According to LDA, ordered GaP0.4As0.6 (space group Cm) has a calculated smallest direct gap of 0.934 eV. As measured, GaP0.4As0.6 (alloy, F-43m) has a band gap of 1.91 eV (300 K). At the GW (G0W0@PBEsol) level, anatase HfO2 shows a calculated smallest direct gap of 6.803 eV. In the lab, HfO2 (phase not stated) shows a smallest direct gap of 5.9 eV. At the GGA-PBEsol level, half-Heusler TiNiSn shows a calculated smallest direct gap of 1.188 eV. According to rev-vdW-DF2, ordered Ge0.5Si0.5C (space group P-6m2) (under 2 GPa pressure) has a calculated smallest direct gap of 1.517 eV. At the mBJ level, GeSi2O6 (space group C2) (-0.8% axial strain in the [001] direction) shows a calculated smallest direct gap of 6.966 eV. At the GW (G0W0@PBE) level, KF (space group Fm-3m) (under 8 GPa pressure) shows a calculated smallest direct gap of 10.65 eV. Experiment gives KF (NaCl structure, Fm-3m) at ambient pressure a band gap of 11.0 eV (approximate value). At the LDA level, BaPbHf2O6 (space group P4/mmm) shows a calculated smallest direct gap of 3.577 eV. At the GGA-PBEsol level, m-ZrO2 (-4.5% (001) biaxial strain) shows a calculated smallest direct gap of 4.072 eV. Measurements on unstrained ZrO2 (monoclinic, P21/c) find a smallest direct gap of 5.3 eV (electron energy loss spectroscopy). According to HSE, ordered Zr0.5Ti0.5O2 (space group I4_1/a) has a calculated smallest direct gap of 5.013 eV. Measurements on Zr0.5Ti0.5O2 (alloy, Pbcn) find a band gap of 3.65 eV (diffuse reflectance at room temperature). According to MS2, a sheet of MoTe2 has a calculated smallest direct gap of 1.233 eV. At the HSE06@PBE level, In2GaAlN4 (space group Cm) (-1% uniaxial strain along [100]) shows a calculated smallest direct gap of 1.783 eV. According to PBEsol0, ordered Ge0.25Si0.75 (space group P3m1) (-1% (10-10) biaxial strain) has a calculated smallest direct gap of 2.030 eV. At the GW (G0W0@PBE) level, GaAl3P2As2 (space group Pm) (+1.6% uniaxial strain along [001]) shows a calculated smallest direct gap of 2.038 eV. At the HSE06@PBE level, ordered InSe0.5S0.5 (space group P6_3mc) shows a calculated smallest direct gap of 1.222 eV. At the GLLB-SC level, BaPbTi2O6 (space group Fm-3m) (at 12 GPa) shows a calculated smallest direct gap of 3.535 eV. According to PBEsol0, ordered Cd0.5Hg0.5Se (space group P-4m2) (-1% (001) biaxial strain) has a calculated smallest direct gap of 0.881 eV. At the LDA level, GaAl3O6 (space group R-3) (-1% biaxial strain in the (0001) plane) shows a calculated smallest direct gap of 5.238 eV. Experimentally, GaAl3O6 (alloy, R-3c) has a band gap of 7.88 eV (film, XPS energy-loss onset). At the HSE06+D3(BJ) level, HfZrO4 (space group P-4m2) shows a calculated smallest direct gap of 6.060 eV. At the HSE06@PBE level, SnWO5 (space group Pmn2_1) shows a calculated smallest direct gap of 3.035 eV. At the PBE0@PBE level, ordered Mg0.5Hg0.5Se (space group R3m) shows a calculated smallest direct gap of 1.705 eV. According to r²SCAN, SnGeSi2O8 (space group C2) has a calculated smallest direct gap of 4.113 eV. At the HSE06@PBE level, Pb2ZrSnO6 (space group Pmm2) (-1% (001) biaxial strain) shows a calculated smallest direct gap of 3.501 eV. At the HSE06@PBE level, InAlO3 (space group C2/m) shows a calculated smallest direct gap of 3.573 eV. At the PBE0 level, Mg2TiO4 (space group P-3m1) shows a calculated smallest direct gap of 6.819 eV.